Computed values

Q: What does HSE06 give for Sr3MnN3 (P63/m) (+1% biaxial strain in the (0001) plane)?
A: The largest spin moment on one atom is 1.834 μB.

Q: What does LDA give for tetragonal Pb4MnSe4Te (I-4)?
A: The largest spin moment on one atom is 4.037 μB.

Q: What does Hartree-Fock give for rhombohedral Mn3WO6 (manganese tungsten oxide) (R-3) (remark: not the ground state)?
A: The largest spin moment on one atom is 4.729 μB.
When Mn3WO6 (Ni3TeO6-type, R3) is measured, the ordered moment is 4.4 μB (for Mn, 5 K, neutron powder diffraction).

Task: estimate the r2SCAN result for monoclinic Co2P2O7 (cobalt pyrophosphate) (P2_1/c).
Answer: largest spin moment on one atom 2.731 μB

Q: What does r2SCAN give for rhombohedral CoLa2MnO6 (cobalt lanthanum manganese oxide) (R-3)?
A: The largest spin moment on one atom is 2.753 μB.

Task: estimate the r2SCAN+rVV10 result for monoclinic CuP2MoSe6 (C2).
Answer: largest spin moment on one atom 2.329 μB

Q: What does LAK give for orthorhombic CoAl2TeO8 (Cmmm)?
A: The largest spin moment on one atom is 0.660 μB.

Task: estimate the HSE06 result for Mn3Pb3Se5Te (P3m1).
Answer: largest spin moment on one atom 4.560 μB